DFT results

Zn4SSeTe2 in P3m1 by DFT-LDA → formation energy per atom -0.40 eV per atom
body-centered tetragonal In by WC → near-Fermi-level density of states (DOS, window half-width ≈ 0.2 eV) 0.470 states/eV per atom, Hill shear modulus 3.19 GPa, polycrystalline Young's modulus (Hill) 9.34 GPa, second-order elastic constant C11 43.09 GPa, second-order elastic constant C12 42.56 GPa, second-order elastic constant C13 42.51 GPa [lab value: shear modulus 3.68 GPa (A6), Young's modulus 10.6 GPa (body-centred tetragonal, 293 K), C11 45.4 GPa (body-centered tetragonal, single crystal, 298 K, adiabatic), C12 39.5 GPa (single crystal, 293 K), C13 40.5 GPa (single crystal, 293 K)]
Zn2HfSnO6 in R3 by PBE0@PBE → theoretical bandgap energy 5.33 eV
C40 VSi2 in P6_422 by DFT (PBE) → volume per atom 12.8 Å3/atom [lab value: volume 12.82 Å³/atom (diffraction)]
TiO2 in P3_121, under uniaxial strain of +1% in the [11-20] direction by DFT (PBE) → volume per atom 20.1 Å3/atom [lab value: unstrained TiO2 (P42/mnm): volume 10.40 Å³/atom (diffraction)]
BaAg2Pb in R-3m, under uniaxial strain of -2% in the [0001] direction by DFT (PBEsol) → near-Fermi-level density of states (DOS, window half-width ≈ 0.2 eV) 0.305 states/eV per atom, mean carrier speed at the Fermi energy 6.785 10⁵ m/s, tension-positive uniaxial stress -0.752 GPa
Y3Al5N8 in Cmm2 by PW91 → electron effective mass 0.41 m_0
BiSb3Se2Te4 in Cm by DFT (PBEsol) → a-axis length 20.08 angstrom, unit cell dimension b 4.207 angstrom, unit-cell parameter c 7.275 angstrom, crystal density 6.756 g/cm^3, mean distance to the closest neighbouring atom 2.952 angstrom, conventional unit-cell parameter β 96.29 degrees
sphene (CaTiSiO5) in C2/c, +1.5% equibiaxial strain in (100) by DFT (PBEsol) → strain energy 4.978 meV atom⁻¹, mean in-plane stress σ∥ (positive = tensile) 4.826 GPa
SiGe in I2_12_12_1 by GFN1-xTB (tight binding) → K0 78 GPa
MnCoNi2 in F-43m by DFT (PBEsol) → near-Fermi-level density of states (DOS, window half-width ≈ 0.2 eV) 1.651 states/eV per atom, mean carrier speed at the Fermi energy 1.397 10⁵ m/s, spin polarisation near the Fermi level -36.00 %, maximum site-projected spin moment 2.761 Bohr magnetons
Mo2S3Se in P-6m2, P-6m2 configuration, 15% heteroatomic pairs by PET-MAD-S 1.6+D3(BJ) (machine-learned potential) → formation energy per atom -0.99 eV per atom